Computed values

Q: What does LDA give for Al$_{4}$P$_{3}$As (space group I-42m)?
A: The enthalpy of formation is -0.57 eV/atom.

Q: What does HSE06 give for kesterite Cu2ZnGeS4 (space group I-4) (biaxially strained by +2% in the (100) plane)?
A: The theoretical min. direct gap is 1.925 eV, the strain-induced change in total energy is 4.542 meV atom⁻¹ and the mean in-plane stress σ$_{∥}$ (positive = tensile) is 1.879 GPa.
Measurements on unstrained Cu2ZnGeS4 (I-4) find a band gap of 2.25 eV (single crystal, spectroscopic ellipsometry at room temperature).

Task: estimate the r2SCAN+D3(BJ) result for CdI2-type VTe$_{2}$ (-1.5% biaxial strain in the (0001) plane).
Answer: lowest ω$_{opt}$(Γ) (< 0 if imaginary) 69.02 cm-1

Task: estimate the LDA result for SrAl$_{2}$C$_{2}$ (strontium aluminum carbide) (space group P-3m1) (+2.4% biaxial strain in the (0001) plane, other dimensions held).
Answer: strain-induced change in total energy 15.38 meV atom⁻¹ and mean in-plane stress σ$_{∥}$ (positive = tensile) 7.189 GPa

Q: What does r2SCAN give for InGa2 (space group I4/mmm)?
A: The ρλ figure of merit for basal-plane transport is 6.187 10⁻¹⁶ Ω m² and the ρ$_{0}$ × λ (∥ c) is 8.445 10⁻¹⁶ Ω m².

Task: estimate the optB88-vdW result for TiFeO$_{3}$ (titanium iron oxide) (space group Amm2).
Answer: magnetic moment 0.80 μB per atom

Q: What does r2SCAN+D3(BJ) give for BiOI (space group C2/m)?
A: The average distance from the O site to its 3 nearest neighbors is 2.216 Å.

Task: estimate the HSE06 result for Sc2Ag2SeSTe2 (space group P1) (using the Ag2In2SeSTe2 cell parameters).
Answer: theoretical E$_{g}$ 2.18 eV

Task: estimate the DD-RSH-CAM result for In4Si3GeO14 (space group R-3m).
Answer: theoretical E$_{g}$ 4.94 eV

Task: estimate the PBEsol result for intermetallic RhPdZn$_{2}$ (space group P4/mmm) (remark: without LO-TO splitting).
Answer: ω$_{max}$(Γ) 249 cm-1

Q: What does PBEsol give for MgPb$_{2}$SnSe$_{4}$ (magnesium lead tin selenide) (space group C2/m)?
A: The modulus of rigidity (Hill average) is 28.44 GPa, the Hill-averaged Young's modulus is 72.84 GPa, the polycrystalline Poisson's ratio ν (Hill average) is 0.281, the aggregate compressional wave velocity V$_{P}$ is 3.653 km/s and the isotropic aggregate V$_{S}$ is 2.017 km/s.

Task: estimate the HSE06 result for BaRu2AsP (space group I4mm).
Answer: density of states within about 0.2 eV of the Fermi energy 0.251 states/eV per atom

Q: What does PBEsol give for Ni2SmP2 (space group Fmmm) (biaxially strained by +3% in the (001) plane)?
A: The lattice constant a is 5.633 Å, the b is 5.639 Å, the unit cell dimension c is 9.167 Å, the ρ is 7.521 g/cm3, the average nearest-neighbor distance ⟨d$_{NN}$⟩ is 2.435 Å and the shortest Ni–X distance (X in the first shell) is 2.285 Å.

Task: estimate the r2SCAN result for intermetallic PtPdPb (space group C2/m).
Answer: enthalpy of formation -0.17 eV/atom

Task: estimate the AM05 result for Sr$_{2}$Ag$_{4}$AlPbGe$_{2}$ (space group C2) (remark: doubtful: it includes the strain energy of another functional's geometry).
Answer: enthalpy of formation -0.30 eV/atom

Task: estimate the PET-OMat-S (machine-learned potential) result for intermetallic TiRu$_{3}$Al$_{2}$ (space group Cmmm).
Answer: lowest ω$_{opt}$(Γ) (< 0 if imaginary) 121.3 cm-1

Q: What does PBEsol give for Ra$_{2}$LaSbO$_{6}$ (space group R-3) (on the lattice of Ra2LaBiO6)?
A: The average nearest-neighbor distance ⟨d$_{NN}$⟩ is 2.277 Å and the average distance from the Sb site to its 6 nearest neighbors is 2.035 Å.

Q: What does PET-MAD-S 1.6 (machine-learned potential) give for NaAlTe$_{2}$ (sodium aluminum telluride) (space group P-4m2) (remark: without LO-TO splitting)?
A: The ω$_{max}$(Γ) is 360 cm-1.

Q: What does LDA give for orthorhombic SnS (space group Pnma) (+3% biaxial strain in the (001) plane)?
A: The V/N is 23.6 Å³ per atom.
When unstrained SnS (Pnma) is measured, the volume is 24.31 Å³/atom (diffraction).

Q: What does r2SCAN give for Be2Zn3SSe4 (space group R3m) (at 4 GPa)?
A: The static dielectric constant is 8.2.

Task: estimate the r2SCAN+D3(BJ) result for antimonselite (Sb$_{2}$Se$_{3}$) (remark: without LO-TO splitting).
Answer: ω$_{max}$(Γ) 232 cm-1
In experiments on it, the highest zone-centre phonon is 213.3 cm⁻¹ (orthorhombic Pbnm, single crystal, Raman spectroscopy).

Q: What does r2SCAN give for Fr$_{4}$K$_{2}$I$_{5}$Br (space group C2/m) (remark: doubtful)?
A: The reciprocal of the direction-averaged inverse hole effective mass is 1.516 m0.

Task: estimate the B3LYP result for MgTi2O5 (space group Cmcm).
Answer: theoretical min. direct gap 4.822 eV
When it is measured, the band gap is 3.4 eV (pseudobrookite).

Q: What does OFR2 give for intermetallic Ti$_{3}$NbAl$_{4}$ (space group Pm)?
A: The theoretical E$_{g}$ is 0.00 eV.